C15 YbAl2, neutral O interstitial (O_i), 24-atom host supercell by HISS → electronic density of states near the Fermi level (within about 0.4 eV) 0.386 states/eV per atom
Sc3MnS4 (Pm-3m, no. 221) by PET-OMat-S (machine-learned potential) → Voigt–Reuss–Hill shear modulus 41.84 GPa, polycrystalline Young's modulus (Hill) 109.1 GPa, ω_max(Γ) of the simulation cell 316.9 cm-1, Voigt-Reuss-Hill Poisson ratio ν_VRH 0.304, longitudinal sound velocity v_l (polycrystalline) 6.293 km s⁻¹, transverse wave speed c_T in a polycrystalline solid 3.341 km s⁻¹
NbPtCu (P-6m2, no. 187), (11-20) surface, film thickness 10.8 Å by r2SCAN+SOC → electronic density of states near the Fermi level (within about 0.2 eV) 0.792 states/eV per atom
ZrRh3Zn2 (P-3m1, no. 164) by PBEsol → average volume per atom 14.4 Å³ per atom
V2MoCr (Fm-3m, no. 225), (1 1 0) surface, film thickness 8.4 Å by r2SCAN+rVV10 → E_vac − E_F 4.82 eV
In2S3 (R-3c) by HSE06 → average volume per atom 22.1 Å³ per atom [lab value: volume = 21.83 Å³/atom (diffraction)]
TiSn2Pt2Se10, 2D sheet by optB88-vdW → electron affinity (EA) 5.52 eV
CoPtNiAl3 (P4/mmm, no. 123), substitutional Au impurity at the Pt site (Au_Pt), 1/8 substitution by optPBE-vdW (remark: doubtful: it includes the strain energy of another functional's geometry) → substitution energy E_sub 1.27 eV
TiRu6Al5 (I4/mmm, no. 139), neutral Al on the Ru site (Al_Ru) (next to 6 Al and 2 Ti), 24-atom host supercell by PBEsol (remark: doubtful) → electronic density of states near the Fermi level (within about 0.4 eV) 0.516 states/eV per atom
TaCrB4 (P6/mmm) by r²SCAN → magnetic moment per atom 0.38 μ_B/atom
Ti5TaSb2 (P-4m2, no. 115), neutral Ta on the Ti site (Ta_Ti) (site 1 of 2), 32-atom host supercell by r²SCAN → electronic density of states near the Fermi level (within about 0.4 eV) 1.270 states/eV per atom
PtTeCl2 (P-1, no. 2), 2D sheet, 4-layer slab by TASK → computed minimum direct energy gap 1.706 eV
W2PtPd3, (110)-oriented film, approximately 9 Å thick, indexed in the unit cell of the ordered structure by WC → electronic density of states near the Fermi level (within about 0.2 eV) 0.595 states/eV per atom
MgHfZn11 (P-1), Ga substituting for Zn (next to 10 Zn), 1 in 22 by PBEsol → substitution energy E_sub 0.26 eV
Pb4Sn3Se2Te5 (Cm, no. 8) by r²SCAN → unit-cell parameter b 4.499 Å
Sr3Cr2O8 (C2, no. 5) by N12 → largest on-site spin moment 0.864 μB